Simulation summary

We ran DFT-HSE06 on C₁₂H₁₂CdI₂N₆(0 1 0) surface (P-1, #2) (H-terminated, with C and NH₂ beneath, from the bulk band edges) and found that its ionization energy is 5.47 eV.

We ran DFT-HSE06 on Er(OH)₃(10-11) surface (P6₃/m, #176) (terminated by half a plane of H, with O, half a plane of H and O beneath, from the bulk band edges) (remark: 4f levels left out) and found that its ionization energy is 6.04 eV.

We ran DFT-HSE06 on Cu₂CdSnTe₃Se(0 0 1) surface (Cm, #8) (terminated by half a plane of Cu, with TeSe beneath, from the bulk band edges) and found that its ionization energy is 5.18 eV.

When the (101) surface of Ba3Lu2O6 (I4/mmm) (ending in LuO over O, from the bulk band edges) is calculated with DFT-HSE06, the ionization energy is 4.80 eV.

When GdAl₂₂O₃₄(0 0 1) surface (P-1, #2) (terminated by half a plane of GdO₂, with 2 Al beneath, from the bulk band edges) is calculated with DFT-HSE06, the ionization energy is 3.39 eV.

We ran DFT-HSE06 on BaMnP₂O₇(0 0 1) surface (P2₁/c, #14) (O-terminated, with Ba beneath, from the bulk band edges) and found that its ionization energy is 6.34 eV.

We ran DFT-r2SCAN on Ba₃MoO₆(1 0 0) surface (C2/m, #12) (terminated by 2 O, with BaMo beneath, from the bulk band edges) and found that its ionization energy is 5.21 eV.

We ran r2SCAN+rVV10 on C₁₀H₈Cl₂N₂OPb(1 0 1) surface (C2, #5) (H-terminated, with H and HCl beneath, from the bulk band edges) and found that its ionization energy is 5.80 eV.

When the (010) surface of BaO3 (Aea2) (ending in O over BaO, from the bulk band edges) is calculated with DFT-r2SCAN, the ionization energy is 4.82 eV.

When the (001) surface of post-perovskite MgGeO3 (Cmcm) (ending in half a plane of MgO over O, from the bulk band edges) is calculated with DFT-HSE06, the ionization energy is 10.62 eV.

We ran DFT-HSE06 on SrCrF₄(1 0 1) surface (I4/mcm, #140) (F-terminated, with Sr beneath, from the bulk band edges) and found that its ionization energy is 4.64 eV.

We ran DFT-HSE06 on the (10-10) surface of BiTiSbO6 (P-31c) (ending in half a plane of Bi2O4 over TiSb, from the bulk band edges) and found that its ionization energy is 6.35 eV.

We ran DFT-HSE06 on YCuHfS₄(0 0 1) surface (Imma, #74) (Cu-terminated, with 2 S beneath, from the bulk band edges) and found that its ionization energy is 5.70 eV.

When Cu(SCN)₂(1 0 0) surface (P-1, #2) (S-terminated, with C beneath, from the bulk band edges) is calculated with r2SCAN+rVV10, the ionization energy is 6.44 eV.

When SrZn₂As₂(10-12) surface (P-3m1, #164) (As-terminated, with Zn beneath, from the bulk band edges) is calculated with DFT-r2SCAN, the ionization energy is 4.28 eV.

When LiGaCl₄(0 1 0) surface (P2₁/c, #14) (terminated by 2 Cl (out of GaCl₃), with GaCl (out of GaCl₃), Cl, Li, Li, Cl, GaCl₃, GaCl₃ and Cl beneath, from the bulk band edges) is calculated with DFT-HSE06, the ionization energy is 9.05 eV.

In experiments on Si (Fd-3m), the ionisation energy is 5.11 eV (single crystal, (100) face, photoelectric yield threshold). When clathrate-I Si(1 0 0) surface (terminated by 6 Si, with 2 Si beneath, from the bulk band edges) is calculated with DFT-r2SCAN, the ionization energy is 5.61 eV.

When MgPdO₃(10-11) surface (R3c, #161) (O-terminated, with Mg, O and Pd beneath, from the bulk band edges) is calculated with DFT-HSE06, the ionization energy is 7.67 eV.

When CuAs₂O₆(1 1 0) surface (C2/c, #15) (terminated by O (out of AsO), with As (out of AsO) and 2 O beneath, from the bulk band edges) is calculated with DFT-HSE06, the ionization energy is 9.91 eV.

In the lab, CsPbBr3 (orthorhombic perovskite, Pnma) shows an ionisation energy of 6.53 eV (film, UPS with fitted band onset). When orthorhombic CsPbBr₃(0 1 0) surface (Pnma, #62) (terminated by half a plane of Pb, with Br beneath, from the bulk band edges) is calculated with DFT-HSE06, the ionization energy is 5.25 eV.

When orthorhombic perovskite NaNiF₃(0 1 0) surface (NaF-terminated, with F beneath, from the bulk band edges) is calculated with r2SCAN+U, the ionization energy is 6.61 eV.

We ran DFT-r2SCAN on Rb₃NpO₄(OH)₂·H₂O(0 1 0) surface (P2₁/c, #14) (OH-terminated, with RbH beneath, from the bulk band edges) and found that its ionization energy is 5.15 eV.

When MnP₂O₇(0 1 0) surface (P2₁/c, #14) (O-terminated, with O beneath, from the bulk band edges) is calculated with DFT-HSE06, the ionization energy is 9.83 eV.

When AgHg₂BS₄(1 0 0) surface (Pmn2₁, #31) (AgBS₂-terminated, with S beneath, from the bulk band edges) is calculated with DFT-HSE06, the ionization energy is 6.34 eV.

When the (10-14) surface of calcite-type AlBO3 (R-3c) (ending in O over AlBO, from the bulk band edges) is calculated with DFT-r2SCAN, the ionization energy is 8.34 eV.

When the (01-12) surface of KFe3(SeO4)2(OH)6 (R-3m) (ending in 2 O over 2 H, from the bulk band edges) is calculated with r2SCAN+U, the ionization energy is 6.96 eV.

When Heusler Ru₂TiSn(1 1 0) surface (Fm-3m, #225) (Ru₂TiSn-terminated, with Ru₂TiSn beneath, from the bulk band edges) is calculated with DFT-r2SCAN, the ionization energy is 3.85 eV.

We ran DFT-HSE06 on the (10-2) surface of Cs2Fe(SO4)2·6H2O (P21/c) (ending in half a plane of H over half a plane of H and H, from the bulk band edges) and found that its ionization energy is 4.78 eV.

We ran DFT-HSE06 on Ni₂ScSbO₆(11-20) surface (R3, #146) (O-terminated, with O, O and Ni₂ScSb beneath, from the bulk band edges) and found that its ionization energy is 7.91 eV.

When BiTe₂(0 1 0) surface (C2/m, #12) (BiTe₂-terminated, with BiTe₂ beneath, from the bulk band edges) is calculated with r2SCAN+rVV10, the ionization energy is 4.92 eV.

When YSc₅N₆(1 0 -1) surface (C2/m, #12) (YSc₅N₆-terminated, with YSc₅N₆ beneath, from the bulk band edges) is calculated with DFT-r2SCAN, the ionization energy is 3.63 eV.

When Mg₅TeSe₄(0 0 1) surface (I-4m2, #119) (terminated by half a plane of Mg, with Se, Mg, Se, Mg, Se, Mg and Se beneath, from the bulk band edges) is calculated with r2SCAN+rVV10, the ionization energy is 5.52 eV.